{"formula": "monoclinic MoPd2O4", "sg": "C2/c", "xc": "DFT (r2SCAN)", "incompressibility [GPa]": 104}
{"formula": "CaY4PtAu9", "sg": "I4mm", "xc": "DFT (r2SCAN)", "incompressibility [GPa]": 100}
{"formula": "monoclinic IrTe3", "sg": "P2_1/c", "xc": "r2SCAN+rVV10", "incompressibility [GPa]": 74}
{"formula": "AlFe2B2 MAB phase", "xc": "DFT (r2SCAN)", "incompressibility [GPa]": 231, "observed": "bulk modulus 162.4 GPa (298 K, mechanical resonance)"}